Simulation summary

At the r²SCAN+SOC level, Mo shows a volume per atom of 15.7 Å^3/atom. Experiment gives it a volume of 15.58 Å³/atom (diffraction).